DFT results

When the bismuth titanium oxide Bi2Ti2O7 (Fd-3m) is calculated with HSE06, the magnetic moment per atom is 0.0 μB/atom.

We ran r2SCAN on the rhodium niobium molybdenum oxide RhNb8Mo3O32 (P1) (remark: the magnetic order is undecided) and found that its magnetic moment per atom is 0.1 μB/atom.

When the sodium thallium iron oxide Na3TlFe2O6 (C2/m) is calculated with r²SCAN+U, the magnetic moment per atom is 0.0 μB/atom.

We ran r²SCAN+rVV10 on Ga4SnSb2S (I-42m) and found that its magnetic moment per atom is 0.0 μB/atom.

When the barium manganese oxide Ba8Mn8O23 (Amm2) is calculated with r²SCAN+U, the magnetic moment per atom is 0.0 μB/atom.

We ran PBEsol on the lanthanum iridium arsenide LaIrAs (I41md) and found that its magnetic moment per atom is 0.0 μB/atom.

We ran r2SCAN on intermetallic Mn4Fe3Ga2 (P-1) and found that its magnetic moment per atom is 0.0 μB/atom.

We ran r2SCAN on the palladium selenide PdSe (P42/m) and found that its magnetic moment per atom is 0.0 μB/atom.

When intermetallic SrCu4Ga2 (I4/mcm) is calculated with r2SCAN, the magnetic moment per atom is 0.0 μB/atom.

When intermetallic Sr3Ag4Sn4 (Immm) is calculated with r²SCAN+rVV10, the magnetic moment per atom is 0.0 μB/atom.

When intermetallic CeCu2Zn3 (P6/mmm) is calculated with r2SCAN, the magnetic moment per atom is 0.0 μB/atom.

We ran r2SCAN on intermetallic Fe3Ir8 (C2/m) and found that its magnetic moment per atom is 0.0 μB/atom.

When intermetallic ZrTaCo4 (F-43m) is calculated with r2SCAN, the magnetic moment per atom is 0.8 μB/atom.

We ran r²SCAN+rVV10 on the yttrium indium oxide Y6In2O (Fm-3m) (remark: the magnetic order is undecided) and found that its magnetic moment per atom is 0.0 μB/atom.

When the barium yttrium oxide Ba5YO6 (C2/m) is calculated with r²SCAN+rVV10, the magnetic moment per atom is 0.0 μB/atom.

When monoclinic InNbO4 is calculated with r2SCAN, the magnetic moment per atom is 0.0 μB/atom.

We ran r²SCAN+rVV10 on the lanthanum telluride La10Te19 (P42/n) and found that its magnetic moment per atom is 0.0 μB/atom.

When the nickel tantalum oxide NiTaO4 (I41md) is calculated with r²SCAN+U, the magnetic moment per atom is 0.2 μB/atom.

When MoS2 (P63/mmc) is calculated with HSE06+D3, the magnetic moment per atom is 0.0 μB/atom.

When intermetallic CaPt3Al2 (P6/mmm) is calculated with r2SCAN, the magnetic moment per atom is 0.0 μB/atom.

We ran r²SCAN+rVV10 on the rubidium tin oxide Rb2SnO2 (P-1) and found that its magnetic moment per atom is 0.0 μB/atom.

We ran r2SCAN on MnFe4SiB2 (I4/mcm) and found that its magnetic moment per atom is 1.4 μB/atom. In the lab, MnFe4SiB2 (alloy, tetragonal Cr5B3 type, I4/mcm) shows a saturation moment per atom of 1.065 μB (5 K, SQUID magnetometry).

We ran r2SCAN on the hafnium telluride HfTe5 (Cmcm) and found that its magnetic moment per atom is 0.0 μB/atom.

We ran r²SCAN+rVV10 on the barium gallium selenide BaGa2Se4 (Cccm) and found that its magnetic moment per atom is 0.0 μB/atom.